Calculated properties

Mo3Ir (Pm-3n) by DFT (PBEsol) -> bulk elastic modulus 306 GPa
MgZnSn2As4 (I-4) by r2SCAN meta-GGA -> G 29 GPa, Young's modulus 75 GPa
TmZrGa4 intermetallic (C2/m, no. 12) by RPBE (remark: −1.17 eV and −0.80 eV on other faces) -> ΔE_N (RPBE) -1.04 eV
MgVOsIr intermetallic (P4mm, no. 99) by r2SCAN meta-GGA -> G 110 GPa, Young's modulus 280 GPa
LaNiAsO (P4/nmm, no. 129), (1 1 0) facet by RPBE -> ΔE_H (RPBE) -0.14 eV
barium rhodium hydride (Ba2RhH6) (I4/mmm, no. 139), (1 0 2) facet by r2SCAN meta-GGA -> surface energy γ 0.54 J/m²
strontium calcium zirconium oxide (SrCa3Zr4O12) (R3, no. 146) by r2SCAN meta-GGA -> bulk elastic modulus 154 GPa
USeS (Pnma, no. 62), (1 0 1) facet by RPBE -> ΔE_N (RPBE) 1.04 eV
copper(II) metaarsenite (P4_2/mbc, no. 135) by r2SCAN+U (remark: the magnetic order is undecided) -> net magnetization 0.14 μB/atom; vs expt.: saturation moment per atom 0.15 μB (tetragonal trippkeite (schafarzikite type), 1.85 K, SQUID magnetization)
silver bismuth technetium fluoride (Ag20Bi3TcF32) (I-4, no. 82) by r2SCAN meta-GGA (remark: the magnetic order is undecided) -> net magnetization 0.07 μB/atom
ScZr3C3N (P4/mmm, no. 123) by r2SCAN meta-GGA -> density 6.02 g cm⁻³, cohesive energy (E_coh) 7.35 eV/atom, N(E_F) 0.096 per eV per atom
Ti2BeAl intermetallic (P4/mmm, no. 123), (1 1 0) facet, slab: large by r2SCAN meta-GGA -> r²SCAN adsorption energy of Cl -2.49 eV
thorium tantalum carbide (ThTaC2) (Pnma, no. 62) by DFT (PBEsol) -> bulk elastic modulus 218 GPa
cesium barium oxide (Cs2BaO2) (R-3m, no. 166) by r2SCAN+rVV10 -> formation energy from the elements -1.84 eV/atom
Ir2AgP2Cl (P4mm, no. 99) by r2SCAN meta-GGA -> density 7.05 g cm⁻³, decomposition energy (negative if stable) 150 meV per atom, cohesive energy (E_coh) 4.70 eV/atom, N(E_F) 0.18 per eV per atom
silver hafnium titanium sulfide (AgHf3Ti8S16) (P-3m1, no. 164) by r2SCAN meta-GGA (remark: the magnetic order is undecided) -> max. atomic moment 0.73 μB, spontaneous magnetization 0.00 T, abs((N_↑ − N_↓)/(N_↑ + N_↓)) at E_F 0.00 %, lowest energy among non-FM spin configurations, referenced to FM -1 meV per magnetic atom